First-principles data

| Crystal | Space group | System | Theory | Remark | Result | measured |
|---|---|---|---|---|---|---|
| LiPd2In | Fm-3m | - | rMS-RPBEl | - | formation enthalpy -0.59 eV atom⁻¹ | - |
| La2TaNbO8 | P2 | +0.75% shear strain between [100] and [010] | DFT (PBEsol) | - | hole effective mass (harmonic mean over directions) 1.872 m_0; E_strained − E_unstrained 0.141 meV/atom; stress in shear 0.450 GPa | - |
| C₈H₁₂ | C2/c | external pressure of 6 GPa | PBEsol+D3(BJ) | - | hole effective mass (harmonic mean over directions) 4.245 m_0 | - |
| ordered PbS₀.₄Se₀.₂Te₀.₄ | I4mm | (110)-plane biaxial strain: +1.6% | DFT (PBEsol) | - | mean atomic volume 30.6 Å³/atom | - |
| In₄CdAl₃La₄Mg₄ | P4̄3m | - | GAM | - | mean atomic volume 25.0 Å³/atom | - |
| ordered Ba₀.₅Sr₀.₅Ta₀.₅Nb₀.₅O₃ | F4̄3m | - | DFT (r2SCAN) | - | unit-cell edge length a 8.136 angstrom; ρ 7.335 g cm⁻³; mean nearest-neighbour distance 2.192 angstrom | - |
| C₃H₃BrN₂O₃ | P2₁/m | (001)-plane biaxial strain: +0.5% | r2SCAN+D3(BJ) | - | mean atomic volume 11.8 Å³/atom | - |
| Al2GaP3 | Immm | - | DFT (PBEsol) | - | formation enthalpy -0.26 eV atom⁻¹ | - |
| ordered Sn₀.₅Ge₀.₅Se₀.₂₅S₀.₂₅Te₀.₅ | Pm | external pressure of 1 GPa | hybrid DFT (HSE06) | - | calculated bandgap energy 0.48 eV | - |
| FeCr₃ | Cmcm | (001)-plane biaxial strain: -0.8% | DFT (r2SCAN) | doubtful: the cells may be in different spin or electronic states, so their differences needn't come from the stated change | DOS near EF (about ±0.2 eV) 0.865 states/eV per atom | - |
| Chevrel-phase Mo₃Te₄ | - | -1% uniaxial strain parallel to [0001] | hybrid DFT (HSE06) | - | E_strained − E_unstrained 0.279 meV/atom; applied uniaxial stress (σ > 0 for tension) -0.329 GPa | - |
| ordered Ba₀.₅Sr₀.₅ZrO₃ | R3m | external pressure of 10 GPa | DFT (PBEsol) | - | mean atomic volume 13.6 Å³/atom | - |
| TiCaH₄ | R3̄m | at the lattice parameters of SrTiH₄ | MACE-MPA-0 (machine-learned potential) | - | elastic constant C44 39.24 GPa; ν (Hill average) 0.131; aggregate compressional wave velocity VP 6.054 km/s; transverse wave speed cT in a polycrystalline solid 3.945 km/s; Debye temperature from elastic wave velocities 584.7 K | - |
| In₂CuNi | P6̄m2 | - | DFT (PBEsol) | doubtful | average electron speed at the Fermi level 5.376 10⁵ m/s | - |
| AsSb₂Se₄ | R3̄m | at the lattice parameters of AsSb₂Te₄ | hybrid DFT (HSE06) | - | calculated bandgap energy 0.00 eV | - |
| LiSbSe2 | R-3m | - | DFT (PBEsol) | - | mean atomic volume 22.4 Å³/atom | - |
| PtSn₂TiSe₈ | Cm | - | DFT-LDA | - | DOS near EF (about ±0.4 eV) 0.310 states/eV per atom | - |
| monoclinic Al₂SrO₄ | - | (010)-plane biaxial strain: -1.5% | rigid-ion Morse (force field) | - | mean atomic volume 13.0 Å³/atom | unstrained Al2SrO4 (P21): volume 13.71 Å³/atom (diffraction) |
| SnPbSeTe | P4/nmm | -1.5% biaxial strain in the (001) plane | TASK | - | median energy of optical transitions 2.152 eV | - |
| NbTiLu₂O₇ | Cmcm | - | hybrid DFT (HSE06) | - | calculated bandgap energy 2.91 eV | - |
| NbTe | P6₃/mmc | - | DFT (PBEsol) | - | ρ 8.047 g cm⁻³; mean nearest-neighbour distance 2.765 angstrom; unit-cell edge length a 4.466 angstrom; length of lattice vector c 5.270 angstrom; avg. NN distance at the Nb site (8 neighbors) 2.830 angstrom | - |
| Sn₂GeCdSe₄ | Pm | - | DFT (r2SCAN) | doubtful: it includes the strain energy of another functional's geometry | formation enthalpy -0.41 eV atom⁻¹ | - |
| MoW₂SiC₄ | P3m1 | 40% unlike-species pairs, P3m1 ordering | DFT (r2SCAN) | - | calculated bandgap energy 0.00 eV | - |
| Ir₂FeHf₃ | P4/mmm | - | optB88-vdW | - | DOS near EF (about ±0.2 eV) 0.686 states/eV per atom; DOS spin polarization near EF 27.79 %; maximum site-projected spin moment 0.974 μB | - |
| CoCrGe | P6̄2m | - | PBEsol+DMFT | - | max. long-lived d moment (PM state) 2.511 μB; highest instantaneous on-site magnetic moment of the d electrons 3.026 μB | - |
| trirutile Ta₂CuO₆ | - | -3% uniaxial strain parallel to [110] | DFT (r2SCAN) | - | unit-cell edge length a 4.711 angstrom; length of lattice vector c 9.195 angstrom; ρ 8.491 g cm⁻³; mean nearest-neighbour distance 1.981 angstrom; minimum distance from Cu to its nearest neighbors 1.988 angstrom; longest center-to-vertex distance in the Cu coordination polyhedron 2.178 angstrom | - |
| Ge₂SnTe₄ | C2/m | (001)-plane biaxial strain: -1.6% | DFT (PBEsol) | - | mean atomic volume 28.5 Å³/atom | - |
| Pb₂CaCs₂Te₄ | C2/m | - | DFT (PBEsol) | - | mean atomic volume 39.4 Å³/atom | - |
| H4MnO2Cl2 | C2/m | -3% uniaxial strain along [001] | mBJ | not the ground state; doubtful: the differences between the cells may be largely numerical noise or rounding | electron effective mass 2.43 m_0 | - |
| Al₂NbZr₃C₂ | P3m1 | (0001)-plane biaxial strain: +2% | DFT (r2SCAN) | - | unit-cell edge length a 3.323 angstrom; length of lattice vector c 14.22 angstrom; ρ 5.427 g cm⁻³; mean nearest-neighbour distance 2.454 angstrom; minimum distance from C to its nearest neighbors 2.238 angstrom; longest center-to-vertex distance in the C coordination polyhedron 2.309 angstrom | - |
| MgRu4Ga3 | R-3m | - | PBEsol+DMFT | - | max. long-lived d moment (PM state) 0.281 μB; highest instantaneous on-site magnetic moment of the d electrons 1.508 μB; quasiparticle mass renormalization 1.292 | - |
| Cu₂SrO₂ | I4₁/amd | (100)-plane biaxial strain: +1% | DFT (PBEsol) | - | mean atomic volume 14.5 Å³/atom | - |